compound & space group & functional & average volume per atom [Å³ per atom] & experimental value \\
\hline
TlOBr & P4/nmm, tetragonal & r2SCAN+rVV10 & 20.3 & - \\
RbKPtC$_2$ & P-3m1, trigonal & r2SCAN+rVV10 & 24.5 & - \\
SrMn$_5$O$_6$ & C2, monoclinic & r2SCAN+U & 14.2 & - \\
CaV$_3$Sb$_4$ & Fmmm, orthorhombic & r2SCAN+rVV10 & 21.2 & - \\
CsRbMoO$_4$ & P6$_3$mc, hexagonal & PBE & 25.8 & - \\
InTaS$_3$I & Cmc2$_1$, orthorhombic & r2SCAN+rVV10 & 27.8 & - \\
rock salt tin monosulfide & Fm-3m, cubic & HSEsol & 23.5 & volume = 24.39 Å³/atom (diffraction) \\
SnBiAsTe & P2$_1$/m, monoclinic & rev-vdW-DF2 & 29.3 & - \\
CuCr4VS8 & P3m1 & r2SCAN & 17.2 & - \\
Cs3Mg2Cl7 & I4/mmm & PBE & 30.3 & volume = 27.95 Å³/atom (diffraction) \\
Na$_2$Ti$_2$O$_5$ (sodium dititanate) & Fdd2, orthorhombic & r2SCAN+U & 15.9 & - \\
Cs$_2$TlScF$_6$ & R3, rhombohedral & r2SCAN & 21.4 & - \\
Pb$_2$SiO$_4$ (lead orthosilicate) & C2, monoclinic & r2SCAN+rVV10 & 19.3 & - \\
YMg2NbO6 & R3 & r2SCAN & 11.6 & - \\
TiO2(B) & C2/m & r2SCAN+U & 11.9 & TiO2 (P42/mnm): volume = 10.41 Å³/atom (diffraction) \\
PtAs$_2$O$_6$ & P-31m, trigonal & r2SCAN & 10.8 & - \\
CoNi$_5$ & P-62m, hexagonal & r2SCAN & 10.5 & - \\
LiCo$_3$S$_4$ & I-42m, tetragonal & r2SCAN & 18.0 & - \\
K$_6$O$_2$(O$_2$) & C2/m, monoclinic & r2SCAN & 20.7 & - \\
YRh(BO$_3$)$_2$ & R-3, rhombohedral & r2SCAN+rVV10 & 10.3 & - \\
Cs2KAlAs2 & Pccm & r2SCAN+rVV10 & 33.7 & - \\
KNaTe & Pnma, orthorhombic & PBE & 34.8 & volume = 33.78 Å³/atom (diffraction) \\
zinc blende strontium oxide & - & r2SCAN & 21.8 & SrO (Fm-3m): volume = 17.18 Å³/atom (diffraction) \\
Mg$_3$Au$_2$In$_3$Ga & I4mm, tetragonal & PBE & 21.6 & - \\
Pb$_2$MgOsO$_6$ & I4/m, tetragonal & r2SCAN & 12.5 & - \\
YScS$_3$ & Pnma, orthorhombic & r2SCAN+rVV10 & 21.2 & - \\
Rb$_3$WTe$_4$ & Cmcm, orthorhombic & r2SCAN+rVV10 & 42.2 & - \\
Mn3Fe3Ge2P & P-62m & r2SCAN & 12.4 & - \\
MnNi6Ge & Fm-3m & r2SCAN & 11.1 & - \\
P5Te & C2/m & r2SCAN+rVV10 & 22.5 & - \\
LaMnPt & Pnma, orthorhombic & PBEsol & 20.9 & - \\
Y3Cu3O8 & Cm & r2SCAN & 13.4 & - \\